Ag4Cu3F10 (#139) by DFT-HSE06 → electronic permittivity 2.84, refractive index 1.68, birefringence 0.031, reflectance below the gap 0.065, electronic polarisability 19.7 Å³ per formula unit
hexagonal rubidium zinc fluoride (#194) by DFT-r2SCAN → electronic permittivity 2.32, ionic permittivity 4.89, refractive index 1.52, birefringence 0.006, reflectance below the gap 0.043, electronic polarisability 5.26 Å³ per formula unit; vs measured: RbZnF3 (Pm-3m): refractive index 1.508 (powder, at 589 nm, grain immersion)
Ca5As3F (I4/mcm) by DFT-HSE06 → electronic permittivity 7.63, refractive index 2.76, birefringence 0.117, reflectance below the gap 0.219, electronic polarisability 35.4 Å³ per formula unit
LuWO4Cl (#2) by DFT-HSE06 → electronic permittivity 3.31, refractive index 1.82, birefringence 0.064, reflectance below the gap 0.084, electronic polarisability 12.2 Å³ per formula unit
Bi(SO3)F (#11) by DFT-HSE06 → electronic permittivity 3.17, refractive index 1.78, birefringence 0.208, reflectance below the gap 0.079, electronic polarisability 10.4 Å³ per formula unit
CaMo2O4 (Pnma) by r²SCAN+U and HSE06 → electronic permittivity 5.52, ionic permittivity 6.90, refractive index 2.35, birefringence 0.320, reflectance below the gap 0.162, electronic polarisability 12.0 Å³ per formula unit
SrB2Se4 (#9) by DFT-r2SCAN → electronic permittivity 5.29, ionic permittivity 5.85, refractive index 2.30, birefringence 0.168, reflectance below the gap 0.155, electronic polarisability 23.2 Å³ per formula unit
LiFeSi2O6 (#15) by r²SCAN+U and HSE06 → electronic permittivity 3.18, ionic permittivity 6.17, refractive index 1.78, birefringence 0.037, reflectance below the gap 0.079, electronic polarisability 10.5 Å³ per formula unit
Ba5SnS6 (#12) by DFT-HSE06 → electronic permittivity 5.11, refractive index 2.26, birefringence 0.006, reflectance below the gap 0.149, electronic polarisability 51.8 Å³ per formula unit
potassium bichromate (#15) by DFT-r2SCAN → electronic permittivity 2.84, ionic permittivity 3.58, refractive index 1.68, birefringence 0.110, reflectance below the gap 0.065, electronic polarisability 16.1 Å³ per formula unit; vs measured: K2Cr2O7 (P-1): refractive index 1.738 (single index listed)
tetragonal lanthanum oxychloride by DFT-HSE06 → electronic permittivity 3.87, refractive index 1.97, birefringence 0.050, reflectance below the gap 0.106, electronic polarisability 6.88 Å³ per formula unit
Rb2KFeF6 (Fm-3m) by r²SCAN+U and HSE06 (remark: has imaginary modes) → electronic permittivity 2.08, refractive index 1.44, birefringence 0.000, reflectance below the gap 0.033, electronic polarisability 11.0 Å³ per formula unit, highest polar longitudinal frequency 546 cm-1